| Formula | Space group | System | Theory | Remark | Result | experiment |
|---|---|---|---|---|---|---|
| Sr<sub>2</sub>PbO<sub>4</sub> (strontium orthoplumbate) | Pbam, orthorhombic | - | r2SCAN | - | calculated band gap 1.9 eV | optical gap = 1.75 eV (roughly, at room temperature, by diffuse reflectance, on a powder) |
| HgCmF<sub>5</sub> | P6<sub>3</sub>/mmc, hexagonal | - | r2SCAN | - | shear modulus 32 GPa; Young's modulus 87 GPa | - |
| Na<sub>2</sub>GaH<sub>5</sub> | I-42d, tetragonal | - | HSE06 | - | calculated least direct gap 5.02 eV | - |
| MgZrF<sub>6</sub> (magnesium fluorozirconate) | Imma, orthorhombic | - | HSE06 | - | calculated least direct gap 7.11 eV | - |
| SiAs | P63/mmc | - | HSE06 | - | calculated band gap 1.3 eV | SiAs (C2/m): band gap = 1.45 eV (powder, diffuse reflectance) |
| LaAgSe<sub>2</sub> | Amm2, orthorhombic | - | HSEsol | - | density 6.64 g/cm³ | - |
| Co<sub>3</sub>Be<sub>4</sub>P | R-3m, rhombohedral | - | r2SCAN | - | formation energy -0.2 eV per atom | - |
| RaBa<sub>3</sub>Ta<sub>2</sub>O<sub>9</sub> | P-3m1, trigonal | - | HSE06 | - | volume 17 Å³ per atom | - |
| K<sub>2</sub>TlInI<sub>4</sub> | Fmmm, orthorhombic | - | r2SCAN | - | magnetic moment 0.0 μB per atom | - |
| Ca<sub>4</sub>MgO<sub>5</sub> | R-3m, rhombohedral | - | r2SCAN | - | magnetic moment 0.0 μB per atom | - |
| CdMnO<sub>2</sub> | I-42d, tetragonal | start: HSE06 | spin-polarised G0W0 from HSE06 | - | margin from the conduction edge up to the lowest empty d level by G0W0 from HSE06 5.52 eV | - |
| Sr4FeSe5 | P4/nmm | - | r2SCAN | - | largest atomic moment 3.25 μB; magnetisation 0.00 T | - |
| TaMnNi<sub>2</sub> | I-4m2, tetragonal | - | r2SCAN with spin-orbit coupling in second variation | - | orbital moment of the most magnetic atom in r2SCAN -0.026 μB | - |
| B2 YPd | - | - | r2SCAN | - | magnetic moment 0.0 μB per atom | - |
| ordered Mg<sub>0.5</sub>Cd<sub>0.5</sub>Se | Cmmm, orthorhombic | - | HSE06 | - | calculated band gap 2.6 eV | - |
| CsOs<sub>2</sub>P<sub>2</sub> | I4/mmm, tetragonal | no spin | r2SCAN | - | volume 23 Å³ per atom | - |
| AgCrS<sub>2</sub> (silver chromium disulfide) | C2/m, monoclinic | - | PBE | - | volume 19 Å³ per atom | AgCrS2 (R3m): volume = 17.93 Å³/atom (4 K, diffraction) |
| CsNaH<sub>2</sub>Se<sub>2</sub> | I4/m, tetragonal | - | r2SCAN+rVV10 | - | magnetic moment 0.0 μB per atom | - |
| MnTe<sub>2</sub> (manganese ditelluride) | R-3m, rhombohedral | - | r2SCAN+rVV10 | - | largest atomic moment 3.66 μB; magnetisation 0.42 T; size of the spin polarisation at Fermi level 63 %; lead of parallel spins over the best other order 13 meV per magnetic atom | MnTe2 (pyrite, Pa-3): ordered moment = 5 μB (for Mn) |
| FeAs4 | C2/m | - | HSE06 | - | calculated least direct gap 0.84 eV | - |
| YbOI | P4/nmm, tetragonal | - | the Hubbard-I limit (on PBEsol, with multiplets scaled to measurement) | - | charge-transfer energy from the filled bands to the 4f shell 3.2 eV; valence of the lanthanide in the Hubbard-I limit 3 | - |
| AlVO<sub>4</sub> (aluminium orthovanadate) | F-43m, cubic | no spin | r2SCAN+U | - | calculated band gap 3.8 eV | - |
| Bi2AuS2Cl3 | C2/m | - | vdW-DF3-opt2 | - | density 6.77 g/cm³; energy above competing phases 67 meV/atom | - |
| Au3O2(CO3) | P-1 | - | r2SCAN+rVV10 | - | magnetic moment 0.0 μB per atom | - |
| PaO<sub>2</sub>I | Cmcm, orthorhombic | - | HSE06 | - | calculated band gap 2.7 eV | - |
| beta-tridymite-type beryllium difluoride | - | - | PBE | - | magnetic moment 0.0 μB per atom | - |
| La2NiPtO6 | R-3 | - | r2SCAN+U | - | calculated least direct gap 2.38 eV | - |
| CsMnTiSe<sub>3</sub> | Cmcm, orthorhombic | - | r2SCAN+rVV10 | the magnetic order is undecided | magnetic moment 0.0 μB per atom | - |
| NaCrO3 | Pnma | - | r2SCAN+U | - | volume 10 Å³ per atom | - |
| Ca<sub>5</sub>(O<sub>2</sub>)<sub>4</sub>Cl<sub>2</sub> | C2, monoclinic | - | r2SCAN | - | magnetic moment 0.0 μB per atom | - |
| Pd<sub>2</sub>S<sub>3</sub>Cl | C2/m, monoclinic | - | HSE06 | - | calculated least direct gap 1.46 eV | - |
| Cd<sub>5</sub>(BO<sub>3</sub>)<sub>3</sub>F | Cm, monoclinic | - | r2SCANh | - | formation energy -2.0 eV per atom | - |